Computed values

1. Ti$_3$La$_4$O$_{12}$ in R$\bar{3}$: an optimally tuned hybrid with spin-orbit coupling calculated energy gap 4.8 eV [experiment: band gap = 3.95 eV (powder, diffuse reflectance onset)]
2. VRh$_7$Se$_{36}$Cl$_{24}$ in P1: HSE calculated energy gap 2.4 eV
3. GaBaH$_5$ in Pmn2$_1$: HSE calculated energy gap 4.2 eV
4. BaGeN in P4/nmm: HSE calculated energy gap 0.0 eV
5. Ta$_{32}$Sr$_7$RaO$_{88}$ in P312: HSE calculated energy gap 5.1 eV
6. Sn$_2$Ti$_3$O$_{10}$ in Cmm2: HSE calculated energy gap 3.4 eV
7. KGdMo2O8 in P-1: HSE calculated energy gap 4.9 eV
8. BiGeTe$_3$ in P$\bar{3}$1m: r²SCAN calculated energy gap 0.8 eV
9. ZnAg$_2$SiSe$_3$S in Cm: HSE06+D3 calculated energy gap 1.7 eV
10. BiLiTe$_2$ in R$\bar{3}$m: r²SCAN calculated energy gap 1.4 eV
11. Sc$_7$Mg$_{48}$YLi$_8$O$_{64}$ in I4/mmm: HSE calculated energy gap 6.1 eV
12. SrZn2O3 in Pnma: DD-r²SCANH with spin-orbit coupling calculated energy gap 4.3 eV
13. Zn$_2$MgSe$_3$ in Cc: an optimally tuned hybrid with spin-orbit coupling calculated energy gap 3.6 eV
14. CrSc$_3$Mg$_2$S$_8$ in R$\bar{3}$m: HSE calculated energy gap 2.6 eV
15. stannite-type InZn$_2$CuSe$_4$: HSE calculated energy gap 1.4 eV
16. Nb$_8$Gd$_7$LaO$_{32}$ in C2: HSE calculated energy gap 5.2 eV
17. Pd$_4$La$_3$ in R$\bar{3}$: GGA-PBEsol calculated energy gap 0.0 eV
18. Sr5Tl3 in I4/mcm: HSE calculated energy gap 0.0 eV
19. VCa$_5$O$_6$ in C2/m: HSE calculated energy gap 3.2 eV
20. VNb$_{24}$La$_7$O$_{72}$ in P1: HSE calculated energy gap 2.6 eV
21. hexagonal gallium monotelluride in P6$_3$/mmc: HSE calculated energy gap 0.9 eV [experiment: GaTe (P63/mmc): smallest direct gap = 1.45 eV (film, optical transmission)]
22. chalcopyrite BeGeAs$_2$: DD-RSH-CAM with spin-orbit coupling calculated energy gap 1.2 eV
23. Cu8Cd3PdSn4Te8Se8 in Imm2: r²SCAN+rVV10 calculated energy gap 0.0 eV
24. Al$_{12}$Sc$_{11}$PrN$_{24}$ in Pm: HSE (remark: 4f levels left out) calculated energy gap 3.9 eV
25. ScS$_2$H in Cmc2$_1$: HSE calculated energy gap 2.2 eV
26. Ta$_{16}$NiBa$_7$O$_{48}$ in Cm: B3LYP calculated energy gap 4.0 eV
27. V$_3$NaO$_7$ in Pmmn: r²SCAN calculated energy gap 0.0 eV
28. AlGeSe in R-3m: HSE calculated energy gap 1.4 eV
29. BNT (NaBiTi$_2$O$_6$) in R3: G0W0 with spin-orbit coupling calculated energy gap 4.0 eV [experiment: Na0.5Bi0.5TiO3 (alloy, R3c): optical gap = 3.03 eV (ceramic, direct-gap Tauc plot, UV-visible Tauc plot)]
30. ScMg$_7$Bi$_{16}$O$_{48}$ in Fmmm: r²SCANh calculated energy gap 0.0 eV
31. CuBa$_2$O$_2$Cl in R$\bar{3}$m: an optimally tuned hybrid with spin-orbit coupling calculated energy gap 4.9 eV
32. Ge$_8$Si$_{15}$CS$_{48}$ in P1: r²SCANh calculated energy gap 2.7 eV